First-principles data

[SevenNet-l3i5 (machine-learned potential)] Mg₂CdFeO₄ in #123, at 2.5 GPa: cell volume per atom = 12.0 Å³ per atom
[PBE] Ho5Pr3CoCd3 in P63mc: cell volume per atom = 28.0 Å³ per atom
[SevenNet-l3i5 (machine-learned potential)] Sc₆NiTe₂ in #189: cell volume per atom = 21.8 Å³ per atom
[LDA] GeBiSbTe4 in I-4m2: cell volume per atom = 31.5 Å³ per atom
[rigid-ion Morse (force field)] ZnSiO₃ (zinc metasilicate) in #44, +2.4% biaxial strain in the (100) plane: cell volume per atom = 9.4 Å³ per atom; vs experimental value: unstrained ZnSiO3 (C2/c): volume = 11.05 Å³/atom (diffraction)
[SevenNet-0 (machine-learned potential)] SnPbHf₂O₆ in #38, +2% biaxial strain in the (010) plane: cell volume per atom = 14.9 Å³ per atom
[PET-OMat-S (machine-learned potential)] Sn6C5 in C2/m: cell volume per atom = 15.5 Å³ per atom
[PBE] 2H-copper(I) aluminate: cell volume per atom = 10.3 Å³ per atom; vs experimental value: volume = 9.99 Å³/atom (diffraction)
[PBEsol] rhombohedral BiAlO₃ in #161: cell volume per atom = 11.0 Å³ per atom
[PBE] CrTiVN₃ in #156 (remark: doubtful): cell volume per atom = 8.9 Å³ per atom
[r²SCAN] GeSiO4 in Imm2, at 2.5 GPa: cell volume per atom = 17.6 Å³ per atom
[PBEsol] LuTaO₄ (lutetium tantalate) in #115, at 3 GPa (remark: doubtful): cell volume per atom = 10.7 Å³ per atom; vs experimental value: LuTaO4 (P2/c) at ambient pressure: volume = 11.92 Å³/atom (diffraction)
[PET-OMat-S (machine-learned potential)] HfRhGe in #189, +1.5% biaxial strain in the (10-10) plane: cell volume per atom = 16.9 Å³ per atom
[r²SCAN] Na₂BaNCl in #123: cell volume per atom = 24.5 Å³ per atom
[r²SCAN] ordered W₀.₅Mo₀.₅O₃ in #74, -0.5% biaxial strain in the (100) plane: cell volume per atom = 14.0 Å³ per atom
[PBEsol] Nb₂O₅ (niobia) in #139: cell volume per atom = 19.3 Å³ per atom; vs experimental value: Nb2O5 (C2/c): volume = 11.91 Å³/atom (diffraction)
[PBEsol] ordered Sn₀.₂₅Si₀.₇₅O₂ in #143, -3% biaxial strain in the (0001) plane: cell volume per atom = 16.7 Å³ per atom
[SCAN] cubic argentous oxide in #224, -1% biaxial strain in the (001) plane: cell volume per atom = 17.6 Å³ per atom; vs experimental value: unstrained Ag2O (Pn-3m): volume = 17.98 Å³/atom (diffraction)
[SevenNet-0 (machine-learned potential)] Li4HgGeO4 in C2/m, at 3 GPa: cell volume per atom = 10.8 Å³ per atom
[r2SCAN+D3(BJ)] α-SnO in P4/nmm: cell volume per atom = 17.2 Å³ per atom; vs experimental value: volume = 17.46 Å³/atom (diffraction)
[PBEsol] LaLuSi₂O₇ in #5: cell volume per atom = 13.4 Å³ per atom
[rVV10] Sn₅Pb₃O₈ in #99: cell volume per atom = 19.5 Å³ per atom
[SevenNet-l3i5 (machine-learned potential)] TiVC₂ in #166: cell volume per atom = 9.6 Å³ per atom
[MACE-MPA-0 (machine-learned potential)] Ni3Pd in P-6m2: cell volume per atom = 12.2 Å³ per atom
[MACE-MPA-0 (machine-learned potential)] Re₃Pd₅ in #25: cell volume per atom = 15.0 Å³ per atom
[PBE] AuCu3-type YSn3 in Pm-3m: cell volume per atom = 26.3 Å³ per atom
[SevenNet-0 (machine-learned potential)] CoO (cobalt monoxide) in #131: cell volume per atom = 11.9 Å³ per atom; vs experimental value: CoO (Fm-3m): volume = 9.65 Å³/atom (diffraction)
[r2SCAN+SOC] AuTl₃ in #223: cell volume per atom = 26.4 Å³ per atom
[PBEsol] ZrWN₂ in #187, at 7.5 GPa: cell volume per atom = 10.6 Å³ per atom
[SevenNet-0 (machine-learned potential)] fluorite-type nickel disilicide: cell volume per atom = 13.4 Å³ per atom; vs experimental value: volume = 13.17 Å³/atom (diffraction)
[r²SCAN] Si₂CGe in #115: cell volume per atom = 15.1 Å³ per atom
[r²SCAN] TiAl₃ (titanium trialuminide) in #12: cell volume per atom = 16.2 Å³ per atom